Crystal & Space group & experimental value & Theory & Average volume per atom [Å³ per atom] \\
\hline
Sr$_7$Au$_5$ & C2/m & - & r2SCAN & 35.0 \\
zinc orthovanadate (Zn$_3$V$_2$O$_8$) & P$\bar{1}$ & - & r²SCAN+U & 12.3 \\
Nd$_5$Ir$_2$O$_{12}$ & C2/m & - & r2SCAN & 14.7 \\
MgNi$_3$Si$_2$ & P6/mmm & - & r2SCAN & 12.8 \\
KTaOBr$_4$ & C2 & - & r2SCAN & 28.4 \\
Mg$_5$OS$_4$ & I$\bar{4}$m2 & - & r2SCAN & 19.6 \\
Y$_2$Cu$_2$Si$_3$ & Cmcm & - & r2SCAN & 17.6 \\
Sr$_4$Mn$_3$O$_{10}$ & Cmce & volume = 12.58 Å³/atom (293 K, diffraction) & r²SCAN+U & 12.6 \\
FeCo7 & Fm-3m & - & r2SCAN & 10.9 \\
Zr$_3$C$_2$ & R$\bar{3}$m & - & r²SCAN+rVV10 & 15.6 \\
SrGaGe & P6$_3$/mmc & - & rev-vdW-DF2 & 24.9 \\
Pt$_3$Cu$_4$Zn & Pmmm & - & r2SCAN & 13.2 \\
Ba$_2$InO & Cmcm & - & rev-vdW-DF2 & 28.6 \\
Ti$_4$Pd$_{15}$Au & P4/mmm & - & r2SCAN & 14.9 \\
Sc$_3$Mg$_4$Al & Immm & - & r2SCAN & 21.9 \\
AlTa$_2$O$_6$ & P4$_2$/mnm & - & HSE06 & 10.7 \\
Ca3In2O6 & Pmc21 & - & r2SCAN & 13.3 \\
NaSr$_3$TaO$_6$ & R$\bar{3}$c & - & r²SCAN+rVV10 & 14.4 \\
Li$_3$BaP$_2$ & C2/m & - & r²SCAN+rVV10 & 19.5 \\
Heusler Ni$_2$MnIn & - & volume = 14.01 Å³/atom (diffraction) & r2SCAN & 13.7 \\
Nb$_2$WMo & Fm$\bar{3}$m & - & r2SCAN & 16.7 \\
ScZrN & P$\bar{6}$m2 & - & r2SCAN & 15.9 \\
KCu$_2$Se$_2$ & I4/mmm & KCu2Se2 (Fmmm): volume = 21.91 Å³/atom (diffraction) & r²SCAN+rVV10 & 20.9 \\
ZnAlAsSe & R3m & - & r2SCAN & 22.8 \\
BiRuTe & P2$_1$/c & - & r²SCAN+rVV10 & 23.3 \\
inverse perovskite Sr$_3$SbN & - & - & r²SCAN+rVV10 & 27.6 \\
Sb3Te2Se2 & C2/m & - & r²SCAN+rVV10 & 30.5 \\
LiSnAs & P63mc & - & r²SCAN+rVV10 & 25.7 \\
double perovskite Ba$_2$SmSbO$_6$ & - & volume = 15.37 Å³/atom (diffraction) & r2SCAN & 15.6 \\
Sc$_3$AsTe$_2$ & C2/m & - & r²SCAN+rVV10 & 23.6 \\
TiGeTe$_4$ & Cmc2$_1$ & - & HSE06+D3 & 25.6 \\
Pr$_3$Ni$_4$Si$_4$ & Immm & - & r2SCAN & 18.0 \\